{"formula": "zinc oxide (ZnO)", "case": "at 7.5 GPa", "xc": "PBEsol", "lattice constant a [angstrom]": 3.188, "cell parameter along the c axis [angstrom]": 5.144, "volumetric mass density [g/cm3]": 5.968, "average nearest-neighbour interatomic distance [angstrom]": 1.943, "shortest O nearest-neighbour distance [angstrom]": 1.943, "longest O–neighbour distance in the first coordination sphere [angstrom]": 1.950, "experiment": "ZnO (wurtzite, P63mc) at ambient pressure: a = 3.25, c = 5.206 Å (powder, biosynthesised at pH 12, crystallite size about 15 nm, X-ray diffraction); ZnO (zincite, P63mc) at ambient pressure: density 5.6 g/cm³"}
{"formula": "rock-salt scandium arsenide", "case": "-2% biaxial strain in the (001) plane", "xc": "PET-OMAD-S (machine-learned potential)", "volume per atom [Å3/atom]": 19.1, "experiment": "unstrained ScAs (Fm-3m): volume 20.39 Å³/atom (diffraction)"}
{"formula": "AuCu2", "sg": "#227", "xc": "LAK", "calculated E_gap [eV]": 0.00}
{"formula": "Cu3Au-type PtCu3", "case": "+2.4% uniaxial strain along [001]", "xc": "PBE", "calculated E_gap [eV]": 0.00, "experiment": "unstrained PtCu3 (ordered L1_2, Pm-3m): band gap 0 eV (metallic, no gap)"}
{"formula": "inverse perovskite Ti3InC", "xc": "r2SCAN", "calculated E_gap [eV]": 0.00}
{"formula": "cubic aluminum phosphide", "xc": "LDA", "volume per atom [Å3/atom]": 20.1}
{"formula": "ordered Ge0.25Si0.75", "sg": "#156", "case": "-1% uniaxial strain along [0001]", "xc": "GW (G0W0 from PBE)", "calculated lowest direct band-gap energy E_dir [eV]": 1.129}
{"formula": "calcium oxide (CaO)", "case": "+1.6% uniaxial strain along [111], other dimensions held", "xc": "PBE0@PBE", "calculated lowest direct band-gap energy E_dir [eV]": 6.754, "experiment": "unstrained CaO (Fm-3m): smallest direct gap 7.08 eV (assigned to Γ though others put the least direct gap at X, at an unstated temperature)"}